Computed values

chalcopyrite AgGaS₂, under biaxial strain of +3.6% in the (100) plane | WC | calculated smallest direct gap 0.864 eV; vs observed: unstrained AgGaS2 (I-42d): band gap 2.75 eV (298 K)
triclinic C₂H₇ClN₄O₄Te (space group P1̄) | HSE06+D3 | calculated smallest direct gap 3.358 eV
triclinic C₁₃H₆S₁₂ (space group P1̄) | HSE06+D3(BJ) | calculated smallest direct gap 2.029 eV
alpha-B, uniaxially strained by +1.6% along [112̄0], zero transverse strain | HSE03 | calculated smallest direct gap 2.408 eV | orientationally averaged effective hole mass (harmonic average) 0.280 m_e; vs observed: B (amorphous): smallest direct gap 1.38 eV (film, from spectral dependence of imaginary permittivity, optical constants); unstrained B (β-rhombohedral, R-3m): hole mass 1.8 m_e
BaCdSeTe (space group R3m) | GLLB-SC | calculated smallest direct gap 2.284 eV
TiSHCl (space group R3m), +0.8% biaxial strain in the (0001) plane | rVV10 | calculated smallest direct gap 1.295 eV
bismuthinite (Bi₂S₃) (space group Pnma) | CAM-B3LYP | calculated smallest direct gap 4.563 eV; vs observed: Bi2S3 (Pnma): smallest direct gap 1.7 eV (electrodeposited film)
Sc5GaN6 (space group P4/mmm), on the lattice of Sc5InN6 | DFT-PBEsol (remark: doubtful: the gap is so narrow that the bands may be crossed or inverted) | calculated smallest direct gap 0.062 eV
Ag2HgSiSe3Te (space group Cm), +1.5% biaxial strain in the (010) plane, other dimensions held | HSE12s | calculated smallest direct gap 0.881 eV
Mg3Cd2HgTe6 (space group Cm) | DFT (LDA) | calculated smallest direct gap 0.991 eV
triclinic C₆H₃F₅O₃Se (space group P1̄), pressurized to 0.5 GPa | DFT (LDA) | calculated smallest direct gap 3.333 eV
triclinic C₁₂H₁₀N₂Te₂ (space group P1), pressurized to 3 GPa | HISS | calculated smallest direct gap 2.514 eV
fcc Ar (space group Fm-3m) | MS2 | calculated smallest direct gap 9.312 eV; vs observed: band gap 14.15 eV (fcc)
triclinic C₁₆H₁₀CdN₄O₂ (space group P1̄) | HSE06+D3 | calculated smallest direct gap 3.526 eV | orientationally averaged effective hole mass (harmonic average) 2.546 m_e
zinc-blende CdS (space group F-43m), +1% uniaxial strain along [110] | PBE0 | calculated smallest direct gap 2.597 eV; vs observed: unstrained CdS (zincblende, F-43m): band gap 2.4 eV (300 K, direct)
tetragonal CHN (space group I4mm), pressurized to 1 GPa | rVV10 | calculated smallest direct gap 6.200 eV
SnSi7C2 (space group Cm), +0.8% biaxial strain in the (001) plane | hybrid DFT (HSE06) (remark: doubtful) | calculated smallest direct gap 0.811 eV
triclinic C₈H₇BrO₂Ru (space group P1̄) | GW (G₀W₀@r2SCAN) | calculated smallest direct gap 4.919 eV
ZrTiTe4 (space group Cmc21), at 1.5 GPa | hybrid DFT (HSE06) | calculated smallest direct gap 0.298 eV
monoclinic AsIn₃PSb (space group Pm), ε_[100] = -2.4%, uniaxial | hybrid DFT (HSE06) | calculated smallest direct gap 0.316 eV | median photon energy hν for optical transitions 3.942 eV
tetragonal AgLa₅S₈ (space group I4̄), under biaxial strain of +0.8% in the (100) plane | r2SCAN0 | calculated smallest direct gap 3.724 eV
triclinic C₆H₁₂N₂O₈ (space group P1̄) | HSE06+D3 | calculated smallest direct gap 5.494 eV
orthorhombic O₄PtSn (space group Cmmm), under biaxial strain of +1.5% in the (100) plane | HSEsol | calculated smallest direct gap 1.470 eV | strain energy Es 9.908 meV atom⁻¹ | mean biaxial stress (tension positive) 9.165 GPa
h-BN, under biaxial strain of -1.5% in the (0001) plane | MS2 | calculated smallest direct gap 4.093 eV; vs observed: BN (hexagonal (layered), P63/mmc): smallest direct gap 6.42 eV (film, 300 K, photocurrent excitation spectroscopy)